Computed values

Formula & Symmetry & measured & Functional & Result \\
\hline
MnS$_2$ (manganese disulphide) & Fd$\bar{3}$m, cubic & MnS2 (Pa-3): density 3.46 g/cm³ & r²SCAN & density 3.550 g/cm^3; average distance from each atom to its closest neighbor 2.345 Å; lattice parameter a 9.622 Å; ⟨d⟩ from the Mn site to its 6 NNs 2.345 Å \\
Cd3SnS3Te & Amm2 & - & r²SCAN & density 5.942 g/cm^3; average distance from each atom to its closest neighbor 2.736 Å; lattice parameter a 4.129 Å; b lattice parameter 11.16 Å; unit-cell edge length c 8.241 Å; ⟨d⟩ from the Cd site to its 6 NNs 2.866 Å \\
Zn3SeTe2 & C222 & - & PBEsol & density 6.284 g/cm^3; average distance from each atom to its closest neighbor 2.574 Å; lattice parameter a 4.217 Å; b lattice parameter 7.114 Å; unit-cell edge length c 9.342 Å; d$_{avg}$ (Zn site to first-shell neighbours) 2.574 Å \\
Zr2InC MAX phase & P63/mmc & density 7.1 g/cm³ (theoretical density from lattice parameters), a = 3.34, c = 14.91 Å (MAX phase) & r²SCAN & density 6.974 g/cm^3; average distance from each atom to its closest neighbor 2.522 Å; lattice parameter a 3.363 Å; unit-cell edge length c 15.04 Å; ⟨d⟩ from the In site to its 6 NNs 3.184 Å \\
KAgPbSe$_2$ & P2/c, monoclinic & - & r²SCAN & density 5.179 g/cm^3; average distance from each atom to its closest neighbor 2.695 Å; lattice parameter a 7.396 Å; b lattice parameter 5.547 Å; unit-cell edge length c 8.188 Å; cell angle beta (conventional cell) 102.2 ° \\
TaSn$_2$PtS$_8$ & P3m1, trigonal & - & r²SCAN+rVV10 & density 5.690 g/cm^3; average distance from each atom to its closest neighbor 2.497 Å; lattice parameter a 3.560 Å; unit-cell edge length c 23.13 Å; ⟨d⟩ from the S site to its 3 NNs 2.497 Å \\
Ba$_2$Au$_3$Al$_4$As & P$\bar{4}$m2, tetragonal & - & r²SCAN & density 7.659 g/cm^3; average distance from each atom to its closest neighbor 2.819 Å; lattice parameter a 4.651 Å; unit-cell edge length c 10.51 Å; d$_{avg}$ (Al site to first-shell neighbours) 2.664 Å \\
Mg$_2$La$_2$Sb$_2$O & I4/mmm, tetragonal & - & r²SCAN & density 5.922 g/cm^3; average distance from each atom to its closest neighbor 2.602 Å; lattice parameter a 4.499 Å; unit-cell edge length c 16.24 Å; ⟨d⟩ from the O site to its 6 NNs 2.391 Å \\
LiO$_2$ (lithium superoxide) & P4$_2$/mnm, tetragonal & - & r²SCAN & density 2.257 g/cm^3; average distance from each atom to its closest neighbor 1.559 Å; lattice parameter a 3.876 Å; unit-cell edge length c 3.814 Å; shortest interatomic distance involving Li 2.019 Å \\
WZrS$_4$ & Cmm2, orthorhombic & - & r²SCAN+D3(BJ) & density 5.511 g/cm^3; average distance from each atom to its closest neighbor 2.442 Å; lattice parameter a 3.329 Å; b lattice parameter 12.42 Å; unit-cell edge length c 5.878 Å; ⟨d⟩ from the Zr site to its 6 NNs 2.549 Å \\
Cu$_4$Al$_3$ & C2/m, monoclinic & Cu4Al3 (ζ): density 5.6 g/cm³ & r²SCAN & density 6.206 g/cm^3; average distance from each atom to its closest neighbor 2.537 Å; lattice parameter a 8.486 Å; b lattice parameter 2.757 Å; unit-cell edge length c 7.679 Å; cell angle beta (conventional cell) 93.38 ° \\
RuAg & Pm$\bar{3}$m, cubic & - & r²SCAN & density 11.33 g/cm^3; average distance from each atom to its closest neighbor 2.710 Å; lattice parameter a 3.129 Å; ⟨d⟩ from the Ag site to its 8 NNs 2.710 Å \\
LiGaGeO$_4$ & I$\bar{4}$, tetragonal & - & PBEsol & density 4.062 g/cm^3; average distance from each atom to its closest neighbor 1.813 Å; lattice parameter a 4.538 Å; unit-cell edge length c 8.469 Å; ⟨d⟩ from the Li site to its 4 NNs 2.005 Å \\
Pb$_3$Zn$_2$Se$_2$Te$_3$ & R3m, rhombohedral & - & r²SCAN & density 7.138 g/cm^3; average distance from each atom to its closest neighbor 2.832 Å; lattice parameter a 4.298 Å; unit-cell edge length c 56.40 Å; ⟨d⟩ from the Zn site to its 6 NNs 3.008 Å \\
Rh$_4$Co$_5$ & I4/mmm, tetragonal & - & r²SCAN & density 10.39 g/cm^3; average distance from each atom to its closest neighbor 2.566 Å; lattice parameter a 7.922 Å; unit-cell edge length c 3.598 Å; ⟨d⟩ from the Co site to its 12 NNs 2.602 Å \\
NaMoIn2F6 & Fm-3m & - & HSE06 & density 4.674 g/cm^3; average distance from each atom to its closest neighbor 2.284 Å; lattice parameter a 8.695 Å; ⟨d⟩ from the In site to its 12 NNs 3.076 Å \\
Nb$_3$TaMo$_4$ & P4/mmm, tetragonal & - & r²SCAN & density 10.50 g/cm^3; average distance from each atom to its closest neighbor 2.787 Å; lattice parameter a 3.215 Å; unit-cell edge length c 12.91 Å; ⟨d⟩ from the Ta site to its 8 NNs 2.789 Å \\
KS$_3$ & C2, monoclinic & KS3 (phase not stated): density 2.21 g/cm³ & PBEsol & density 1.908 g/cm^3; average distance from each atom to its closest neighbor 2.322 Å; lattice parameter a 12.27 Å; b lattice parameter 6.066 Å; unit-cell edge length c 6.330 Å; cell angle beta (conventional cell) 90.43 ° \\
Au2CdSiS2Se2 & Fmm2 & - & PBEsol & density 6.834 g/cm^3; average distance from each atom to its closest neighbor 2.315 Å; lattice parameter a 7.940 Å; b lattice parameter 8.248 Å; ⟨d⟩ from the Au site to its 4 NNs 2.521 Å \\
Na$_4$SrAs$_2$ & R$\bar{3}$m, rhombohedral & - & r²SCAN & density 3.078 g/cm^3; average distance from each atom to its closest neighbor 2.981 Å; lattice parameter a 4.946 Å; unit-cell edge length c 25.17 Å; d$_{avg}$ (Na site to first-shell neighbours) 3.149 Å \\
BaVAsO$_6$ & P$\bar{3}$1c, trigonal & - & HSE06 & density 4.852 g/cm^3; average distance from each atom to its closest neighbor 1.930 Å; lattice parameter a 4.972 Å; unit-cell edge length c 11.48 Å \\
Mo$_3$Mn$_2$ & P4/mmm, tetragonal & - & PBEsol & density 9.818 g/cm^3; average distance from each atom to its closest neighbor 2.587 Å; lattice parameter a 3.027 Å; unit-cell edge length c 14.69 Å; ⟨d⟩ from the Mn site to its 8 NNs 2.579 Å \\
PbSnSeTe & P3m1, trigonal & - & r²SCAN+rVV10 & density 5.968 g/cm^3; average distance from each atom to its closest neighbor 2.864 Å; lattice parameter a 4.095 Å; unit-cell edge length c 20.40 Å; d$_{avg}$ (Pb site to first-shell neighbours) 3.051 Å \\
Ti$_4$SnN$_2$ & Cmcm, orthorhombic & - & r²SCAN & density 6.015 g/cm^3; average distance from each atom to its closest neighbor 2.200 Å; lattice parameter a 3.222 Å; b lattice parameter 10.58 Å; unit-cell edge length c 10.96 Å; ⟨d⟩ from the Sn site to its 6 NNs 2.745 Å \\
SrBaNb2O6 & P4/mmm & - & r²SCAN & density 6.247 g/cm^3; average distance from each atom to its closest neighbor 2.193 Å; lattice parameter a 4.069 Å; unit-cell edge length c 8.135 Å; ⟨d⟩ from the Nb site to its 6 NNs 2.034 Å \\
HfZrNbSe$_6$ & P3m1, trigonal & - & PBEsol & density 7.044 g/cm^3; average distance from each atom to its closest neighbor 2.743 Å; lattice parameter a 4.357 Å; unit-cell edge length c 12.00 Å; ⟨d⟩ from the Nb site to its 6 NNs 2.703 Å \\
AgSbTe2 & R-3m & a = 4.295, c = 21.073 Å (neutron powder diffraction); AgSbTe2 (Fm-3m): density 7.12 g/cm³ (composition may be Ag19Sb29Te52) & PBEsol & density 7.470 g/cm^3; average distance from each atom to its closest neighbor 2.965 Å; lattice parameter a 4.279 Å; unit-cell edge length c 20.39 Å; shortest interatomic distance involving Ag 2.930 Å \\
ZrPd$_2$Co & P4/mmm, tetragonal & - & PBEsol & density 10.30 g/cm^3; average distance from each atom to its closest neighbor 2.723 Å; lattice parameter a 3.851 Å; unit-cell edge length c 3.948 Å; ⟨d⟩ from the Zr site to its 12 NNs 2.746 Å \\
IrMo$_4$Al$_5$ & P4/mmm, tetragonal & - & r²SCAN & density 7.897 g/cm^3; average distance from each atom to its closest neighbor 2.688 Å; lattice parameter a 2.733 Å; unit-cell edge length c 20.02 Å; ⟨d⟩ from the Mo site to its 8 NNs 2.779 Å \\
CaNi5AlGa & Cmcm & - & r²SCAN & density 6.882 g/cm^3; average distance from each atom to its closest neighbor 2.493 Å; lattice parameter a 5.474 Å; b lattice parameter 13.40 Å; unit-cell edge length c 5.663 Å; d$_{avg}$ (Ni site to first-shell neighbours) 2.694 Å \\
Mg$_2$IrO$_4$ & P2/m, monoclinic & - & r²SCAN & density 6.855 g/cm^3; average distance from each atom to its closest neighbor 2.001 Å; lattice parameter a 4.918 Å; b lattice parameter 3.112 Å; unit-cell edge length c 5.034 Å; cell angle beta (conventional cell) 106.6 ° \\
CdHgSe$_2$ & R3m, rhombohedral & - & PBEsol & density 6.828 g/cm^3; average distance from each atom to its closest neighbor 2.647 Å; lattice parameter a 4.330 Å; unit-cell edge length c 42.32 Å; ⟨d⟩ from the Hg site to its 4 NNs 2.656 Å \\